Ruddlesden–Popper Sr₃V₂O₇; GGA-PBE; volume: 12.7 Å³ per atom
B2 MgAg (Pm3̄m), biaxial ε_∥ = +0.75%, (111) plane; GGA-PBEsol; volume: 17.9 Å³ per atom [experiment: unstrained MgAg (Pm-3m): volume 16.85 Å³/atom (diffraction)]
ordered PbS₀.₅Te₀.₅ (P4/nmm), at a pressure of 1.5 GPa; CHGNet 0.3.0 (machine-learned potential); volume: 30.7 Å³ per atom
Co₃NiSi₈ (Cmmm), biaxial ε_∥ = -4.5%, (001) plane; GGA-PBEsol; volume: 11.9 Å³ per atom
ordered Sc₀.₈In₀.₂N (Immm), biaxial ε_∥ = +1.6%, (010) plane; PET-OMat-S (machine-learned potential); volume: 12.1 Å³ per atom
Ba₂LaNbO₆ (C2/m), biaxial ε_∥ = +2%, (100) plane; PET-MAD-S 1.6 (machine-learned potential); volume: 16.6 Å³ per atom [experiment: unstrained Ba2LaNbO6 (C2/m): volume 16.10 Å³/atom (diffraction)]
CsVAs₂O₈ (C2/m); PBE+U; volume: 17.5 Å³ per atom
Hf₂TaTiN₄ (Cmmm); GGA-PBEsol; volume: 10.7 Å³ per atom
RbO₄Cl (F4̄3m), biaxial ε_∥ = +2.4%, (001) plane; PET-OMAD-S (machine-learned potential); volume: 19.1 Å³ per atom [experiment: unstrained RbO4Cl (F-43m): volume 18.65 Å³/atom (diffraction)]
Ni₂InSb (P2₁), at a pressure of 3 GPa; DFT-LDA; volume: 15.3 Å³ per atom
CsCl-type AuMg, +3.6% uniaxial strain parallel to [001]; PET-OMat-S (machine-learned potential); volume: 18.2 Å³ per atom [experiment: unstrained AuMg (Pm-3m): volume 17.31 Å³/atom (diffraction)]
PdAgCu₂ (P4/mmm), biaxial ε_∥ = +0.75%, (001) plane; EAM (force field); volume: 14.1 Å³ per atom